orthorhombic ordered Ba0.5Sr0.5Sn0.5Ge0.5 (space group Amm2) by PBEsol (remark: without LO-TO splitting) -> highest phonon wavenumber at q = 0 (without LO–TO splitting) 172 1/cm
tetragonal MgSc2Pd3 (space group P4/mmm), +2.4% [110] uniaxial strain by PET-OMat-S (machine-learned potential) (remark: without LO-TO splitting) -> highest phonon wavenumber at q = 0 (without LO–TO splitting) 272 1/cm
cubic TaWNbRu (space group F-43m) by PET-OMAD-S (machine-learned potential) (remark: without LO-TO splitting) -> highest phonon wavenumber at q = 0 (without LO–TO splitting) 246 1/cm
Rb2CaCl2I2 (space group I4/mmm), at 6 GPa by r²SCAN+D4 (remark: without LO-TO splitting) -> highest phonon wavenumber at q = 0 (without LO–TO splitting) 409 1/cm
ScIn2AlN4 (space group R-3m) by PBEsol (remark: without LO-TO splitting) -> highest phonon wavenumber at q = 0 (without LO–TO splitting) 635 1/cm
orthorhombic dicobalt nitride (space group Pnnm), +0.8% equibiaxial strain in (001) by PBEsol (remark: without LO-TO splitting) -> highest phonon wavenumber at q = 0 (without LO–TO splitting) 621 1/cm
tetragonal Al5N4As (space group I-4m2) by PET-OMat-S (machine-learned potential) (remark: without LO-TO splitting) -> highest phonon wavenumber at q = 0 (without LO–TO splitting) 699 1/cm
cubic TiOsTl2 (space group F-43m) by SevenNet-l3i5 (machine-learned potential) (remark: without LO-TO splitting) -> highest phonon wavenumber at q = 0 (without LO–TO splitting) 175 1/cm
ZrPd3B (space group Pm-3m) by LDA (remark: without LO-TO splitting) -> highest phonon wavenumber at q = 0 (without LO–TO splitting) 533 1/cm
tetragonal Cu2CaCl4 (space group P-42m) by GFN1-xTB (tight binding) (remark: without LO-TO splitting) -> highest phonon wavenumber at q = 0 (without LO–TO splitting) 317 1/cm
CdP2 (space group Pna21), +1.2% biaxial strain in the (001) plane by PBEsol (remark: without LO-TO splitting) -> highest phonon wavenumber at q = 0 (without LO–TO splitting) 455 1/cm; vs measured: unstrained CdP2 (P43212): highest zone-centre phonon 465.7 cm⁻¹ (single crystal, infrared reflectance)
hexagonal CsY2TlSe4 (space group P-6m2), -1% [0001] uniaxial strain by PBEsol (remark: without LO-TO splitting) -> highest phonon wavenumber at q = 0 (without LO–TO splitting) 223 1/cm
half-Heusler GdPdSb by r2SCAN (remark: without LO-TO splitting) -> highest phonon wavenumber at q = 0 (without LO–TO splitting) 144 1/cm
monoclinic TlMgCuS2 (space group P2/c), at 1.5 GPa by HSE06 (remark: without LO-TO splitting) -> highest phonon wavenumber at q = 0 (without LO–TO splitting) 400 1/cm
tetragonal ordered LaRuGe0.5Si0.5 (space group P4mm) by PBEsol (remark: without LO-TO splitting) -> highest phonon wavenumber at q = 0 (without LO–TO splitting) 347 1/cm
tetragonal AgAl3P2Te2 (space group P-4m2) by r2SCAN (remark: without LO-TO splitting) -> highest phonon wavenumber at q = 0 (without LO–TO splitting) 422 1/cm